Simulation summary

Task: estimate the a hybrid's calculation of manganese's light (HSE06 ΔSCF on r2SCAN+U's structure, scaled to measurement) result for Ba$_{2}$CaB$_{2}$O$_{6}$ [C2/m].
Answer: E$_{em}$(Mn²⁺) 2.05 eV

Q: What does r2SCAN+rVV10 give for Zn$_{2}$Ni$_{3}$Ta$_{2}$Cs$_{4}$As$_{7}$ [P-4m2]?
A: The E$_{exf}$ is 11.1 meV/Å^2.